DFT results

[PBE+U] tetragonal Eu2Ru5Si9 (europium ruthenium silicide) (I4/mmm, tetragonal): V/N = 15 A^3/atom
[GGA-PBEsol] Hf2ZrTiN4 (P2/m), +2% biaxial strain in the (001) plane: V/N = 11 A^3/atom
[PBEsol+U] cubic MgZnRh4O8 (magnesium zinc rhodium oxide) (F-43m, cubic): V/N = 11 A^3/atom
[GGA-PBEsol] tetragonal SrPbRu2O6 (strontium lead ruthenium oxide) (I-42m, tetragonal), under biaxial strain of -0.5% in the (110) plane: V/N = 12 A^3/atom
[PET-MAD-S 1.6 (machine-learned potential)] NaCl-type lanthanum phosphide: V/N = 27 A^3/atom; vs experimental value: volume 27.18 Å³/atom (diffraction)
[rigid-ion Morse (force field)] CrFeO3 (R32), +2.25% biaxial strain in the (11-20) plane: V/N = 10 A^3/atom
[MACE-MPA-0 (machine-learned potential)] grattarolaite (Fe3PO7) (R3m) (remark: not the ground state): V/N = 12 A^3/atom; vs experimental value: volume 11.54 Å³/atom (diffraction)
[r²SCAN] Al2PAs (R3m), +3% biaxial strain in the (0001) plane: V/N = 23 A^3/atom
[PET-OMat-S (machine-learned potential)] tetragonal ZnGeTe2 (P4/mmm, tetragonal): V/N = 26 A^3/atom
[PET-OMAD-S+D3(BJ) (machine-learned potential)] full-Heusler Li2NaSb: V/N = 18 A^3/atom
[GGA-PBEsol] HfSiC2 (P3m1), -2% uniaxial strain along [0001]: V/N = 13 A^3/atom
[r²SCAN] rhombohedral Y2ScAlN4 (yttrium scandium aluminum nitride) (R-3m, rhombohedral), under biaxial strain of +0.5% in the (10-10) plane: V/N = 12 A^3/atom
[rigid-ion Morse (force field)] monoclinic ZrGeSi2O8 (C2/m, monoclinic), under biaxial strain of +0.8% in the (001) plane: V/N = 10 A^3/atom
[GGA-PBE] rhombohedral Cu2SnMoSe6 (copper tin molybdenum selenide) (R3, rhombohedral): V/N = 23 A^3/atom
[MACE-MPA-0+D3(BJ) (machine-learned potential)] rhombohedral Li9P2N (R-3m, rhombohedral), under biaxial strain of +3% in the (10-10) plane: V/N = 16 A^3/atom
[GGA-PBEsol] orthorhombic Zn3PSb (Pmm2, orthorhombic), under biaxial strain of +2.4% in the (001) plane: V/N = 21 A^3/atom
[PBEsol+D3] buetschliite (K2CaC2O6): V/N = 13 A^3/atom; vs experimental value: volume 13.83 Å³/atom (diffraction)
[GGA-PBE] SiC4 (R3m), -2% biaxial strain in the (0001) plane: V/N = 7 A^3/atom
[PET-MAD-S 1.6 (machine-learned potential)] trigonal AgInAsCl (P3m1, trigonal), under biaxial strain of +1% in the (0001) plane: V/N = 28 A^3/atom
[CHGNet 0.3.0 (machine-learned potential)] cubic TiPtSi (titanium platinum silicide) (F-43m, cubic), +1% [001] uniaxial strain: V/N = 17 A^3/atom
[rigid-ion Morse (force field)] cubic MgNiCr4O8 (magnesium nickel chromium oxide) (F-43m, cubic), under biaxial strain of +2.4% in the (111) plane: V/N = 11 A^3/atom
[PET-OMat-S (machine-learned potential)] Mg2GeSiN4 (Pc): V/N = 11 A^3/atom
[GGA-PBEsol] Sn2SiGeTe8 (Pmmm): V/N = 32 A^3/atom
[PET-OMAD-S (machine-learned potential)] tetragonal Na4IrO4 (sodium iridium oxide) (I4/m, tetragonal), P = 5 GPa: V/N = 12 A^3/atom
[GGA-PBEsol] ZnBiF6 (R-3), -1.2% uniaxial strain along [0001]: V/N = 16 A^3/atom
[SevenNet-l3i5 (machine-learned potential)] rhombohedral LuSF (R-3m, rhombohedral): V/N = 18 A^3/atom; vs experimental value: volume 18.72 Å³/atom (diffraction)
[TPSS] monoclinic YLuSi2O7 (C2, monoclinic): V/N = 13 A^3/atom
[r²SCAN] monoclinic Sn6SiC5 (Cm, monoclinic), P = 6 GPa: V/N = 16 A^3/atom
[MACE-MPA-0 (machine-learned potential)] Ba2SrTi3O9 (P3m1), +1.5% biaxial strain in the (001) plane (remark: doubtful: the cells may differ in a second way, such as a distortion that only some of them made, so their differences needn't come from the stated change): V/N = 13 A^3/atom
[MACE-MPA-0 (machine-learned potential)] orthorhombic BaSnHf2O6 (barium tin hafnium oxide) (Pmm2, orthorhombic), under biaxial strain of -0.8% in the (001) plane: V/N = 15 A^3/atom
[r²SCAN] tetragonal Cs2TaNbO6 (cesium tantalum niobium oxide) (P4/mmm, tetragonal): V/N = 14 A^3/atom
[PET-OMat-S (machine-learned potential)] Sr2CuWO6 (Fm-3m): V/N = 13 A^3/atom; vs experimental value: Sr2CuWO6 (I4/m): volume 12.32 Å³/atom (diffraction)